{"formula": "cubic La4PdGa12 intermetallic", "sg": "Im-3m, cubic", "case": "(110)-oriented surface", "xc": "r2SCAN meta-GGA", "E_surf [J/m2]": 0.95}
{"formula": "monoclinic magnesium vanadium oxide MgVO2", "sg": "P2/c, monoclinic", "case": "(201)-oriented surface", "xc": "r2SCAN meta-GGA", "remark": "may be polar", "E_surf [J/m2]": 1.62}
{"formula": "triclinic Ag15 Al7 B8 Gd1 H1 O32", "sg": "P1, triclinic", "xc": "r2SCAN meta-GGA", "bulk modulus B [GPa]": 135}
{"formula": "orthorhombic ordered RbCuTe0.5S0.5", "sg": "Pmma, orthorhombic", "xc": "HSE06+D3", "remark": "with spin-orbit coupling", "formation energy ΔEcp relative to the most competing phases [meV atom⁻¹]": 71}
{"formula": "tetragonal Ge1 O4 Pb1", "sg": "I4_1/a, tetragonal", "case": "(110)-oriented surface", "xc": "r2SCAN meta-GGA", "E_surf [J/m2]": 0.94}
{"formula": "monoclinic Ba1 C4 Ge1 Sc4 Zr2", "sg": "P2_1/m, monoclinic", "xc": "r2SCAN meta-GGA", "remark": "the magnetic order is undecided", "magnetization M [Bohr magnetons per atom]": 0.09}
{"formula": "monoclinic Al1 Au1 Be2 Hg2 Te6", "sg": "C2, monoclinic", "xc": "r²SCAN+rVV10", "magnetization M [Bohr magnetons per atom]": 0.00}
{"formula": "triclinic Be31 In1 P1 Te31", "sg": "P1, triclinic", "xc": "r2SCAN meta-GGA", "formation energy [eV/atom]": -0.45}
{"formula": "orthorhombic barium calcium hydride Ba2CaH6", "sg": "Cmce, orthorhombic", "xc": "PBEsol ΔSCF, scaled to measurement", "estimated lowest 4f→5d absorption energy of Ce³⁺ [eV]": 1.67}
{"formula": "Mg15V2O18", "sg": "C2/m", "xc": "r²SCAN+U", "density [g/cm3]": 3.75, "formation energy ΔEcp relative to the most competing phases [meV atom⁻¹]": 30}
{"formula": "orthorhombic samarium tantalum oxide SmTa3O9", "sg": "Pmc2_1, orthorhombic", "xc": "r2SCAN meta-GGA", "self-trapped hole (STH) binding energy [eV]": 1.00, "position of the hole polaron level relative to the valence band edge [eV]": 2.24}
{"formula": "InMoAs22Te12Se24", "sg": "P1", "xc": "r²SCAN+rVV10", "atomic volume [Å^3/atom]": 26.1}